Computed values

Ruddlesden-Popper Ba2SnO4, ε_biax = -3.6% in the (001) plane by PBE0@PBE → calculated direct band gap 5.337 eV
simple cubic Si, ε_biax = +1% in the (111) plane by PBEsol → N(E) within ~0.2 eV of EF 0.437 states/eV per atom, Fermi-surface average of vF 12.96 10⁵ m/s, strain energy per atom 1.272 meV/atom, average of the two in-plane principal stresses (tension taken as positive) 1.103 GPa
HfMoN2 (space group P-6m2, No. 187) by optB88-vdW (remark: without LO-TO splitting) → top zone-centre optical mode 511 cm-1
Rb3Cl2I (space group P-6m2, No. 187) by PBE → conduction-band effective mass 0.40 m0
Pd4SiGe3 (space group Pm, No. 6) by r²SCAN → unit-cell parameter a 5.761 Å, lattice constant b 3.512 Å, unit-cell edge length c 6.255 Å, crystallographic density Dx 8.815 g cm⁻³, average distance from each atom to its closest neighbor 2.480 Å, β (conventional cell) 90.06 °
GaAlAsSb (space group P3m1) by PBEsol → bulk modulus 58 GPa
Sn4Se5S3 (space group Cm, No. 8), -1% uniaxial deformation along [100] by PBE → unit-cell parameter a 13.15 Å, lattice constant b 7.627 Å, unit-cell edge length c 7.789 Å, crystallographic density Dx 5.021 g cm⁻³, average distance from each atom to its closest neighbor 2.662 Å, minimum distance from Sn to its nearest neighbors 2.606 Å
Ta3NbO10 (space group Amm2), +0.8% biaxial strain in the (001) plane by PBEsol → strain energy per atom 0.937 meV/atom, average of the two in-plane principal stresses (tension taken as positive) 1.308 GPa
WMoO6 (space group P4/mmm, No. 123), at 7.5 gigapascals by r²SCAN → unit-cell parameter a 3.764 Å, unit-cell edge length c 7.528 Å, crystallographic density Dx 5.849 g cm⁻³, average distance from each atom to its closest neighbor 1.880 Å, minimum distance from W to its nearest neighbors 1.882 Å, distance from tungsten to the furthest atom in its first coordination sphere 1.888 Å
BaFeO3 (space group Pm-3m, No. 221), ↑↓↑↓ spin stacking of (001) planes by PBEsol → magnetic moment per atom 0.00 μB/atom [experimental value: BaFeO3 (cubic perovskite, Pm-3m): saturation moment per atom 0.7 μB (powder, in a saturating field, magnetisation)]
LiBSe2 (space group P3m1, No. 156), (0001) biaxial strain, ε∥ = +3%, ε⊥ = 0 by MACE-MPA-0 (machine-learned potential) (remark: without LO-TO splitting) → top zone-centre optical mode 642 cm-1
SnGe (space group F-43m), +1% uniaxial strain along [111] by r²SCAN → N(E) within ~0.2 eV of EF 0.027 states/eV per atom
HfWS4 (space group P-4m2, No. 115) by PBEsol → crystallographic density Dx 7.541 g cm⁻³, average distance from each atom to its closest neighbor 2.481 Å, unit-cell parameter a 4.209 Å, unit-cell edge length c 6.098 Å, mean distance d_avg of the 4 nearest atoms from the W site 2.435 Å
ZrSiO4 (space group I-4m2, No. 119) by PBEsol (remark: doubtful) → mh* (harmonic average over directions) 5.942 m0
Ru5Co4Ni (space group P4/mmm, No. 123) by RPBE → magnetic moment per atom 0.69 μB/atom
GeSi2 (space group C2/m), +1.2% uniaxial strain along [100] by TPSS → strain energy per atom 1.528 meV/atom, axial stress under uniaxial loading (tensile positive) 1.921 GPa